First-principles data

Within DFT (PBEsol), HfZr3C3N [R3m] (+1.6% biaxial strain in the (11-20) plane) is found to have a density of states within about 0.2 eV of the Fermi level of 0.165 states/eV per atom, an energy relative to the unstrained cell of 10.30 meV/atom and a mean in-plane stress, positive in tension of 8.257 GPa.
Within DFT (PBEsol), D022 Mn₃Ga is found to have a density of states within about 0.2 eV of the Fermi level of 0.869 states/eV per atom, a mean Fermi velocity of 2.809 10⁵ m/s, a spin polarisation near the Fermi level of -49.38 % and a largest spin moment on one atom of 2.496 μB. When Mn3Ga (I4/mmm) is measured, the ordered moment is 3.29 μB (D0_22, for Mn, 2b site, total magnitude, tilted 21 deg from c-axis, neutron diffraction).
Within r2SCAN meta-GGA, hexagonal TaMoSe₄ [P-6m2, No. 187] (ε_biax = +2% in the (0001) plane) is found to have a density of states within about 0.2 eV of the Fermi level of 0.411 states/eV per atom.
orthorhombic FeCoSeTe [Pmm2, No. 25] (ε_biax = -0.75% in the (001) plane) was studied in RPBE, where its density of states within about 0.2 eV of the Fermi level equals 0.554 states/eV per atom and its mean Fermi velocity equals 3.188 10⁵ m/s.
monoclinic HfWMo₂N₄ [P2/m, No. 10] was studied in SCAN, where its density of states within about 0.2 eV of the Fermi level equals 0.433 states/eV per atom.
Within WC, cubic PtSi [Pm-3m, No. 221] (pressurized to 1.5 GPa) is found to have a density of states within about 0.2 eV of the Fermi level of 0.323 states/eV per atom and a mean Fermi velocity of 9.921 10⁵ m/s.
Cr2PAs [Pmn21] (+1% uniaxial strain along [010]) was studied in TPSS, where its density of states within about 0.2 eV of the Fermi level equals 0.847 states/eV per atom, its spin polarisation near the Fermi level equals 38.55 % and its largest spin moment on one atom equals 1.037 μB.
Within DFT (PBE), rhombohedral FePd [R-3m, No. 166] is found to have a density of states within about 0.2 eV of the Fermi level of 0.932 states/eV per atom, a spin polarisation near the Fermi level of -68.51 % and a largest spin moment on one atom of 2.920 μB. Experimentally, FePd (P4/mmm) has an ordered moment of 3.01 μB (powder, for Fe, neutron diffraction at room temperature).
Within r2SCAN meta-GGA, PdGa2 [I4/mcm] is found to have a density of states within about 0.2 eV of the Fermi level of 0.385 states/eV per atom.
monoclinic AgGaSSe [Cm, No. 8] (lattice fixed to that of InGaSSe) was studied in r²SCAN+D3(BJ), where its density of states within about 0.2 eV of the Fermi level equals 0.489 states/eV per atom and its mean Fermi velocity equals 3.087 10⁵ m/s.
Within rev-vdW-DF2, TaWS3Te [P3m1] is found to have a density of states within about 0.2 eV of the Fermi level of 0.436 states/eV per atom.
hexagonal WReS₄ [P-6m2, No. 187] was studied in PBE+rVV10L, where its density of states within about 0.2 eV of the Fermi level equals 0.634 states/eV per atom.
Within DFT (PBE), rhombohedral Pd₃Au₃Sn₂ [R3m, No. 160] is found to have a density of states within about 0.2 eV of the Fermi level of 0.443 states/eV per atom.
Within WC, orthorhombic ZrTi₂N₃ [Immm, No. 71] (ε_biax = -3% in the (001) plane) is found to have a density of states within about 0.2 eV of the Fermi level of 0.405 states/eV per atom.
AgInSb2 [C2/m] was studied in AM05, where its density of states within about 0.2 eV of the Fermi level equals 0.444 states/eV per atom and its mean Fermi velocity equals 10.27 10⁵ m/s.
Within DFT (PBE), hexagonal Zr₄MgGeC₂ [P-6m2, No. 187] is found to have a density of states within about 0.2 eV of the Fermi level of 0.578 states/eV per atom.
rhombohedral Si₄Ge₅C [R3m, No. 160] was studied in DFT (PBE), where its density of states within about 0.2 eV of the Fermi level equals 0.054 states/eV per atom.
Within r2SCAN meta-GGA, rock-salt SnP is found to have a density of states within about 0.2 eV of the Fermi level of 0.303 states/eV per atom and a mean Fermi velocity of 14.40 10⁵ m/s.
Within r2SCAN meta-GGA, rhombohedral Mn₂Ir₄HgGe [R-3m, No. 166] (ε_biax = +1.5% in the (0001) plane) is found to have a density of states within about 0.2 eV of the Fermi level of 0.503 states/eV per atom, a spin polarisation near the Fermi level of 69.24 %, a largest spin moment on one atom of 3.781 μB, an energy relative to the unstrained cell of 8.041 meV/atom and a mean in-plane stress, positive in tension of 5.700 GPa.
Within DFT (PBEsol), monoclinic NaLiTi₂O₄ [C2/m, No. 12] (ε_biax = -2% in the (001) plane) is found to have a density of states within about 0.2 eV of the Fermi level of 0.448 states/eV per atom, an energy relative to the unstrained cell of 8.131 meV/atom and a mean in-plane stress, positive in tension of -6.524 GPa.
Within DFT (PBE), cubic MoNi₂Sn [Fm-3m, No. 225] (ε_biax = +1% in the (001) plane) is found to have a density of states within about 0.2 eV of the Fermi level of 0.999 states/eV per atom, a mean Fermi velocity of 2.331 10⁵ m/s, a spin polarisation near the Fermi level of 36.26 % and a largest spin moment on one atom of 0.838 μB.
hexagonal MoReS₂Se₂ [P-6m2, No. 187] (+1.5% biaxial strain in (0001), no Poisson relaxation) was studied in r²SCAN+D3(BJ), where its density of states within about 0.2 eV of the Fermi level equals 0.598 states/eV per atom, its energy relative to the unstrained cell equals 4.702 meV/atom and its mean in-plane stress, positive in tension equals 2.244 GPa.
Within LDA (VWN), hcp Rh (pressurized to 4.5 GPa) is found to have a density of states within about 0.2 eV of the Fermi level of 1.626 states/eV per atom and a mean Fermi velocity of 3.888 10⁵ m/s.
monoclinic W₂MoGe₂Si₄ [Cm, No. 8] was studied in LDA (VWN), where its density of states within about 0.2 eV of the Fermi level equals 0.141 states/eV per atom.
Within WC, cubic MgGdIr₄ [F-43m, No. 216] (lattice fixed to that of MgGdNi₄) is found to have a density of states within about 0.2 eV of the Fermi level of 0.820 states/eV per atom, a spin polarisation near the Fermi level of 5.31 % and a largest spin moment on one atom of 6.903 μB.
tetragonal HfTiVN₃ [I4mm, No. 107] (ε_biax = +0.5% in the (001) plane) was studied in optB88-vdW, where its density of states within about 0.2 eV of the Fermi level equals 0.525 states/eV per atom.
monoclinic RuNi₃Si₄ [Pm, No. 6] (ε_biax = +0.5% in the (001) plane) was studied in r2SCAN meta-GGA, where its density of states within about 0.2 eV of the Fermi level equals 0.212 states/eV per atom.
Within DFT (PBE), bcc Fe is found to have a density of states within about 0.2 eV of the Fermi level of 0.969 states/eV per atom, a mean Fermi velocity of 3.976 10⁵ m/s, a spin polarisation near the Fermi level of 46.42 % and a largest spin moment on one atom of 2.166 μB. Measurements on it find an ordered moment of 2.2 μB (bcc, for Fe, 0 K, neutron diffraction).
Within DFT (PBEsol), hexagonal ScTaN₂ [P6₃/mmc, No. 194] is found to have a density of states within about 0.2 eV of the Fermi level of 0.019 states/eV per atom.
hexagonal TaNb₄N₅ [P-6m2, No. 187] was studied in PW91, where its density of states within about 0.2 eV of the Fermi level equals 0.105 states/eV per atom.
monoclinic Ni₃PdSi₄ [Pm, No. 6] (-2.4% uniaxial strain parallel to [010]) was studied in DFT (PBEsol), where its density of states within about 0.2 eV of the Fermi level equals 0.302 states/eV per atom, its energy relative to the unstrained cell equals 1.290 meV/atom and its uniaxial stress, positive in tension equals -0.766 GPa.
Co2Pt3Ni [C2/m] (-1.5% biaxial strain in the (001) plane) was studied in DFT (PBEsol), where its density of states within about 0.2 eV of the Fermi level equals 1.075 states/eV per atom, its spin polarisation near the Fermi level equals -63.19 %, its largest spin moment on one atom equals 1.851 μB, its energy relative to the unstrained cell equals 7.431 meV/atom and its mean in-plane stress, positive in tension equals -6.207 GPa.